Simulation summary

H2Ra2S (I4/mmm, No. 139) by DFT-LDA → E_onset (α = 10 μm⁻¹) 3.130 eV, reflectance at 589 nm 20.39 %, index of refraction at 589 nm 2.646, k (589 nm) 0.043, index of refraction at 193 nm 1.508, k (193 nm) 1.624
Ga4Al4P5As3 (Pmm2), at 4 GPa by GFN1-xTB (tight binding) → average volume per atom 21.0 Å^3/atom
Sc3Si2Sn3 (P-62m, No. 189) by r2SCAN meta-GGA → average volume per atom 21.1 Å^3/atom
Li2SnZn (F-43m, No. 216) by DFT (PBEsol) → calculated energy band gap 0.00 eV
pre-perovskite PTO (I4/m, No. 87), P = 10 GPa by DFT (PBEsol) → electron effective mass 1.00 m_0
In2AlN2As (Cm) by PET-MAD-S 1.6 (machine-learned potential) → Debye temperature derived from elastic moduli 375.9 K
ScNiGa (P-62m) by vdW-DF2 (remark: doubtful) → electronic density of states near the Fermi level (within about 0.2 eV) 0.751 states/eV per atom
CaGe2O5 (P-1, No. 2), ε_biax = -2.25% in the (001) plane by HSE06 hybrid DFT → calculated energy band gap 4.88 eV
WRu3 (Imm2) by TPSS → electronic density of states near the Fermi level (within about 0.2 eV) 0.819 states/eV per atom, avg. Fermi velocity vF 4.796 10⁵ m/s
tin monoselenide (SnSe) (I4/m, No. 87), ε_biax = +0.8% in the (001) plane by HSE06 hybrid DFT → a-axis lattice constant 11.96 Å, c-axis length 3.917 Å, mass per unit volume 4.689 g/cm³, average nearest-neighbour interatomic distance 2.703 Å, d_min(Se–first shell) 2.703 Å, distance from selenium to the furthest atom in its first coordination sphere 3.295 Å; vs measured: unstrained SnSe (orthorhombic distorted rock salt, Pnma): density = 6.18 g/cm³ (300 K)
HgF (P63mc) by MN12-L → electronic density of states near the Fermi level (within about 0.2 eV) 0.264 states/eV per atom, avg. Fermi velocity vF 7.264 10⁵ m/s
STe3WZr (P3m1, No. 156) by r2SCAN+rVV10 → average volume per atom 25.8 Å^3/atom
Cr2GaN (R3m, No. 160), nonmagnetic calculation by DFT (PBEsol) → average volume per atom 10.7 Å^3/atom
CoNi4PtW6 (Amm2, No. 38), ε_biax = -1.5% in the (100) plane by HSE06 hybrid DFT → average volume per atom 13.0 Å^3/atom
alpha-H2O4U, ε_biax = +3% in the (100) plane by r2SCAN meta-GGA → a-axis lattice constant 4.178 Å, b-axis lattice constant 10.62 Å, c-axis length 7.105 Å, mass per unit volume 6.405 g/cm³, (100) out-of-plane strain -1.257 %; vs measured: H2O4U (Cmce): a = 4.242, b = 10.302, c = 6.868 Å (single crystal, single-crystal X-ray diffraction, on the paper's own axes); unstrained H2O4U (α, Cmce): density = 6.73 g/cm³
CIn2S (I-42d, No. 122), uniaxial strain ε = +4.5% along [110] by r2SCAN meta-GGA → E_onset (α = 10 μm⁻¹) 2.445 eV, reflectance at 589 nm 26.58 %, index of refraction at 589 nm 3.091, k (589 nm) 0.322, index of refraction at 193 nm 1.904, k (193 nm) 1.936
Ga5N4As (R3m) by DFT (PBEsol) → calculated energy band gap 0.00 eV
beta-Mn-type Al2CMo3, uniaxial strain ε = -0.8% along [111] by r2SCAN meta-GGA → average volume per atom 13.4 Å^3/atom
BaLa2O5Pd (P4/mbm, No. 127) by mTASK (remark: doubtful) → mh* (harmonic average over directions) 3.808 m_0
AgCo2Cu4Pt (Pmm2, No. 25) by DFT (PBEsol) → formation enthalpy 0.12 eV per atom
C7H8N4Te (P21, No. 4), ε_biax = -3% in the (010) plane by PBEsol+D3(BJ) → calculated Eg^dir 1.595 eV
CoCu2Ni3 (P3m1, No. 156) by PET-OMat-S (machine-learned potential) → lowest Γ-point phonon frequency excluding acoustic modes (imaginary reported as negative) 67.83 1/cm
NbSe6Sn2 (C2/m, No. 12), P = 1 GPa by optB88-vdW → electronic density of states near the Fermi level (within about 0.2 eV) 0.255 states/eV per atom
niobium arsenide (NbAs) (I41md, No. 109), [001]–[110] shear strain: +3.38% by rSCAN → E_strain 5.209 meV atom⁻¹, shear stress 2.885 GPa
CaFe4Sb12 skutterudite, nonmagnetic calculation by DFT (PBEsol) → average volume per atom 21.9 Å^3/atom
MnPd (P4/mmm, No. 123), P = 12 GPa by PBEsol+DMFT (remark: not the ground state) → max. long-lived d moment (PM state) 3.836 μ_B, largest instantaneous d-shell magnetic moment 3.936 μ_B
OsRh8Ru (P2/m, No. 10), ε_biax = -2% in the (100) plane by PET-OMAD-S (machine-learned potential) → average volume per atom 13.1 Å^3/atom
Ag3Cu4Hf4Pd (Pmm2, No. 25) by HSE06 hybrid DFT → electronic density of states near the Fermi level (within about 0.4 eV) 0.328 states/eV per atom
NiSi4Ta2Ti (Pmm2, No. 25), P = 3 GPa by DFT (PBEsol) → a-axis lattice constant 3.389 Å, b-axis lattice constant 7.370 Å, c-axis length 4.488 Å, mass per unit volume 8.604 g/cm³, average nearest-neighbour interatomic distance 2.477 Å
RuSc6Te2 (P-62m, No. 189), uniaxial ε_[1-100] = -2.25%, ε⊥ = 0 by r2SCAN meta-GGA (remark: doubtful: the cells may differ in a second way, such as a distortion that only some of them made, so their differences needn't come from the stated change) → electronic density of states near the Fermi level (within about 0.2 eV) 0.901 states/eV per atom
SeTe2Y4 (R-3m, No. 166) by HSE06 hybrid DFT → calculated energy band gap 0.00 eV
InNi3Sc4 (R-3m, No. 166) by HSE06 hybrid DFT → calculated energy band gap 0.00 eV